According to BEEF-vdW, with its ensemble's spread, RhGa3 (P42/mnm) has a formation energy of -0.4 eV per atom. Experimentally, it has a formation enthalpy of -179 kJ/mol (by direct synthesis calorimetry). At the r2SCAN+D4 level, Nd<sub>10</sub>OSe<sub>14</sub> (I4<sub>1</sub>/acd) shows a volume of 25 Å³ per atom. Experiment gives Nd10OSe14 (I41/acd) a volume of 25.10 Å³/atom (293 K, diffraction). According to HSE06+D3, NaBa<sub>4</sub>Sb<sub>3</sub>O<sub>12</sub> (Im-3m) has a formation energy of -2.3 eV per atom. According to B3LYP, cristobalite-type boron phosphate (I-4) (geometry: r2SCAN) has a computed least direct gap of 10.02 eV. According to RPBE, zircon-type dysprosium vanadate (remark: 4f levels left out) has a computed band gap of 2.9 eV. Measurements on it find an optical gap of 3.72 eV (roughly, at an unstated temperature, by diffuse reflectance, on a polycrystal). According to OFR2, rock-salt NbC (Fm-3m) (remark: without LO-TO splitting) has a highest zone-center phonon of 521 cm⁻¹. As measured, NbC (Fm-3m) has a zone-centre TO phonon of 17 THz (zone-centre optical mode, TO and LO not distinguished). According to GGA-PBE, Cd12Ge17B8O58 (P-4) has a formation energy of -1.7 eV per atom. According to r2SCAN-L, AlSb (F-43m) has a formation energy of -0.3 eV per atom. When it is measured, the formation enthalpy is -50.2 kJ/mol. At the r2SCAN+rVV10 level, GdN (Fm-3m) shows a cohesive energy of 6.41 eV per atom. According to revPBE, vacancy-ordered double perovskite rubidium hexabromostannate (Fm-3m) has a formation energy of -1.2 eV per atom. According to PBE+U, Cs<sub>2</sub>W<sub>3</sub>O<sub>9</sub>(TeO<sub>3</sub>) (P6<sub>3</sub>) has an elastic constant C33 of 36.7 GPa, an elastic constant C44 of 12.2 GPa and an elastic constant C66 of 46.1 GPa. At the B3LYP level, PbVO3Cl (Pnma) shows a computed band gap of 3.9 eV. In experiments on it, the band gap is 2.25 eV (powder, diffuse reflectance). At the r2SCAN, harmonic level, neodymium vanadate (NdVO<sub>4</sub>) (I4<sub>1</sub>/amd) (remark: without LO-TO splitting) shows a highest zone-center phonon of 898 cm⁻¹. Experiment gives it a highest zone-centre phonon of 871 cm⁻¹ (zircon, single crystal, 298 K, A1g, highest Raman-active mode). According to HSE, c-boron arsenide has a bulk modulus of 146 GPa. In the lab, BAs (F-43m) shows a bulk modulus of 148 GPa (cubic). At the PBE0 level, cubic perovskite thallium manganese chloride shows a computed band gap of 5.7 eV. According to HSE, copper diphosphide (CuP<sub>2</sub>) (P2<sub>1</sub>/c) has a volume of 16 Å³ per atom. Experiment gives it a volume of 16.14 Å³/atom (diffraction). According to BLYP, marcasite-type ruthenium diphosphide (Pnnm) has a computed least direct gap of 0.88 eV. At the HSEsol level, dicalcium cuprate (Ca<sub>2</sub>CuO<sub>3</sub>) (Immm) shows a spin moment of Cu of 0.63 μB. Experiment gives it an ordered moment of 0.09 μB (quasi one-dimensional corner-sharing Cu-O chain structure, single crystal, for Cu, zero-field muon spin relaxation). At the PBE0 level, Ca<sub>3</sub>Al<sub>2</sub>Si<sub>3</sub>O<sub>12</sub> garnet shows a computed band gap of 7.8 eV. At the revTPSS level, TbMnO3 (Pnma) shows a formation energy of -2.7 eV per atom. At the r2SCAN+rVV10 level, rubidium tetrachlorocuprate (Rb<sub>2</sub>CuCl<sub>4</sub>) (Cmce) shows a volume of 28 Å³ per atom. In the lab, it shows a volume of 28.70 Å³/atom (diffraction). According to revTPSS, cerium hexaboride (CeB<sub>6</sub>) (Pm-3m) has a spin moment of Ce of 0.77 μB. Experimentally, it has an ordered moment of 0.7 μB (CaB6 type, for Ce, 1.3 K). At the MS2 level, C15 RbBi<sub>2</sub> shows a formation energy of -0.4 eV per atom. According to revPBE+D3, lakargiite (calcium zirconate) has an isotropic shear modulus of 88.6 GPa, an isotropic Young's modulus of 223 GPa, an isotropic Poisson's ratio of 0.257, an elastic constant C11 of 294 GPa, an elastic constant C12 of 84.8 GPa and an elastic constant C13 of 111 GPa. In experiments on it, the Young's modulus is 180 GPa (ceramic). At the vdW-DF3-opt2 level, Mn3Ta2O8 (I41/a) shows a volume of 12 Å³ per atom. In the lab, it shows a volume of 11.81 Å³/atom (100 K, diffraction). According to r2SCAN-L, IrSb3 (Im-3) has a formation energy of -0.3 eV per atom. In experiments on it, the formation enthalpy is -182 kJ/mol (powder, high-temperature direct synthesis calorimetry). According to r2SCANh, crednerite CuMnO<sub>2</sub> has a lattice constant a of 5.601 Å, a lattice constant b of 2.870 Å, a lattice constant c of 5.863 Å and a cell angle β of 103.97 degrees. Experiment gives it a = 5.592, b = 2.883, c = 5.892 Å (on the paper's own axes). At the optB86b-vdW level, Bi<sub>3</sub>O<sub>4</sub>Cl (C2/c) shows a computed least direct gap of 2.38 eV. At the GGA-PBE level, L12 LiAl<sub>3</sub> shows an isotropic shear modulus of 43.1 GPa, an isotropic Young's modulus of 106 GPa, an isotropic Poisson's ratio of 0.226, an elastic constant C11 of 131 GPa, an elastic constant C12 of 30.9 GPa and an elastic constant C13 of 30.9 GPa. At the vdW-DF3-opt2 level, chalcopyrite ZnSiP2 (I-42d) shows a bulk modulus of 88 GPa. Experiment gives ZnSiP2 (I-42d) a bulk modulus of 97.5 GPa (powder). At the r²SCAN level, cubic titanium tetrabromide shows a cohesive energy of 3.37 eV per atom. Experimentally, it has a cohesive energy of 3.13 eV per atom (heats of formation). At the vdW-DF2 level, cotunnite (PbCl2) (Pnma) shows a lattice constant a of 7.883 Å, a lattice constant b of 4.687 Å and a lattice constant c of 9.420 Å. Measurements on PbCl2 (Pnma) find a = 7.608, b = 4.525, c = 9.03 Å (on the paper's own axes).